Calculated properties

A free-standing 2D crystal of γ-InSe (#160) (1-layer) was studied in HSE06@PBE, where its conduction band minimum below the vacuum level equals 4.1 eV. In experiments on InSe (layered, R3m), the electron affinity is 4.45 eV (few layers).
the GeO4Si (001) surface (#113) (t_film = 11.1 Å) was studied in GGA-PBE, where its valence band maximum below the vacuum level equals 6.4 eV.
the rock-salt CNb (001) surface (#225) (t_film = 13.4 Å) was studied in GGA-PBEsol, where its electronic density of states near the Fermi level (within about 0.2 eV) equals 0.343 states/eV per atom.
Within HSE03, a (111) slab of cuprite (Cu2O) (t_film = 4.9 Å) is found to have a calculated bandgap energy of 1.8 eV. Experimentally, bulk Cu2O (Pn-3m) has a band gap of 2.1 eV (direct).
The (10-10) surface of wurtzite InP (P63mc) (7.2 Å film) was studied in PET-OMAD-S (machine-learned potential), where its surface energy γ equals 0.6 J/m². In the lab, InP (F-43m) shows a surface energy of 0.86 J/m² ((110) face, fracture surface energy).
A neutral vacancy on the zirconium sublattice (V(Zr)) in OZr3 (#182) (24-atom simulation cell) was studied in GGA-PBE, where its electronic density of states near the Fermi level (within about 0.4 eV) equals 0.763 states/eV per atom.
The (010) surface of YScInN3 (Imm2) (7.0 Å film) was studied in GGA-PBEsol, where its surface energy γ equals 1.1 J/m².
A neutral Zn vacancy in MgCd2ZnS4 (P3m1) (32-atom cell) was studied in HSE, where its calculated largest energy gap near the Fermi level equals 1.761 eV, its calculated highest occupied to lowest unoccupied eigenvalue gap equals 0.635 eV, its total spin magnetic moment of the cell equals 1.997 μB and its largest local spin magnetic moment μ_spin equals 0.384 μB.
W2GeSi3 (Cmmm) was studied in LDA, where its electronic density of states near the Fermi level (within about 0.4 eV) equals 0.162 states/eV per atom.
GeSi3Ti2 (#5) was studied in LDA, where its electronic density of states near the Fermi level (within about 0.2 eV) equals 0.369 states/eV per atom.
Within GGA-PBEsol, Bi2FeLaO6 (#146) is found to have a largest local spin magnetic moment μ_spin of 3.923 μB.
Within PBE+D3(BJ), sulfur-site bismuth (Bi(S)) (site 1 of 4) in GaS (#186) (substitution level 1/24) (remark: doubtful: the moment doesn't fit the electron count, so bands are partly filled on this k-mesh) is found to have a total spin magnetic moment of the cell of 0.750 μB and a largest local spin magnetic moment μ_spin of 0.144 μB.